Calculated properties

With HSE06, we obtain for In_Sc⁰ (site 2 of 2) in Al₂InScN₄ (No. 156) (48-atom simulation cell) a calculated largest energy gap near the Fermi level of 1.917 eV and a calculated E_gap (HOMO-LUMO) of 1.917 eV. Calculations on CdZn4SeTe4 (Cm) with MS1 yield a calculated largest energy gap near the Fermi level of 0.621 eV and a calculated E_gap (HOMO-LUMO) of 0.621 eV. Calculations on Zn substituting for Sn in 4H-SnS2 (P63mc) (1 in 8) with rVV10 (remark: doubtful: the moment doesn't fit the electron count, so bands are partly filled on this k-mesh) yield a calculated largest energy gap near the Fermi level of 0.459 eV and a calculated E_gap (HOMO-LUMO) of 0.000 eV. As measured, undoped SnS2 (4-layer polytype, P63mc) has a band gap of 2.22 eV (optical absorption). With AM05, we obtain for V_Te⁰ (5-fold site) in ZnCaBaTe₃ (No. 63) (36-atom simulation cell) a calculated largest energy gap near the Fermi level of 1.306 eV and a calculated E_gap (HOMO-LUMO) of 1.306 eV. Calculations on V_Si⁰ (site 1 of 4) in ordered Sr₁.₂₅Ca₀.₇₅Si (No. 6) (24-atom simulation cell) with PBEsol yield a calculated largest energy gap near the Fermi level of 0.296 eV and a calculated E_gap (HOMO-LUMO) of 0.000 eV. Calculations on a neutral Ac vacancy in AcOH (R-3m) (24-atom cell) with HISS yield a calculated largest energy gap near the Fermi level of 3.657 eV, a calculated E_gap (HOMO-LUMO) of 0.480 eV, a total spin moment per cell of 3 μB and a largest single-site spin moment (m_max) of 0.617 μB. Calculations on Cd_Pt in tetragonal platinum monosulfide (1 in every 16 substituted) with r2SCAN+rVV10 yield a calculated largest energy gap near the Fermi level of 0.644 eV and a calculated E_gap (HOMO-LUMO) of 0.644 eV. Experiment gives undoped PtS (P42/mmc) an optical gap of 0.8 eV (300 K, direct). With PBEsol, we obtain for Co_Gd⁰ in AlCoGd₃S₇ (No. 173) (24-atom simulation cell) a calculated largest energy gap near the Fermi level of 0.215 eV and a calculated E_gap (HOMO-LUMO) of 0.215 eV. Calculations on AgYSSe (No. 166) with PBEsol0 yield a calculated largest energy gap near the Fermi level of 3.002 eV and a calculated E_gap (HOMO-LUMO) of 3.002 eV. With r2SCAN, we obtain for Sb substituting for Sn (site 1 of 2) in CsRbMgSn (Amm2) (1 in 8) a calculated largest energy gap near the Fermi level of 0.241 eV and a calculated E_gap (HOMO-LUMO) of 0.000 eV. With rev-vdW-DF2, we obtain for Br_O (4-fold site) in monoclinic fergusonite lutetium niobate (1 in every 16 substituted) a calculated largest energy gap near the Fermi level of 2.987 eV and a calculated E_gap (HOMO-LUMO) of 0.132 eV. With HSE06, we obtain for Nb substituting for Si in Zn2SiO4-V (Imma) (1 in 4) a calculated largest energy gap near the Fermi level of 2.939 eV, a calculated E_gap (HOMO-LUMO) of 0.773 eV, a total spin moment per cell of 1 μB and a largest single-site spin moment (m_max) of 0.728 μB. Experimentally, undoped Zn2SiO4 (willemite, R-3) has a band gap of 5.4 eV. Calculations on Bi_S (site 3 of 3) in hexagonal gallium sesquisulfide (No. 169) (1 in every 18 substituted) with r2SCAN+D4 yield a calculated largest energy gap near the Fermi level of 0.650 eV and a calculated E_gap (HOMO-LUMO) of 0.650 eV. As measured, undoped Ga2S3 (α, monoclinic, Cc) has an optical gap of 3.44 eV. Calculations on Fe_Al in high-temperature hexagonal barium monoaluminate (25% Fe doping) with PBEsol yield a calculated largest energy gap near the Fermi level of 1.719 eV and a calculated E_gap (HOMO-LUMO) of 1.719 eV. When BaAl2O4 (P63) is measured, the optical gap is 6.5 eV (roughly, at 10 K, by ultraviolet excitation spectroscopy, on a powder). Calculations on V_Rb⁰ (8-fold site) in Rb₂AsP₂ (No. 69) (50-atom simulation cell) with B1WC yield a calculated largest energy gap near the Fermi level of 0.968 eV and a largest single-site spin moment (m_max) of 0.042 μB. With HSE06, we obtain for O_F in ZnCaRb₂F₆ (No. 225) (1 in every 24 substituted) a calculated largest energy gap near the Fermi level of 3.925 eV, a calculated E_gap (HOMO-LUMO) of 3.060 eV, a total spin moment per cell of 1 μB and a largest single-site spin moment (m_max) of 0.742 μB.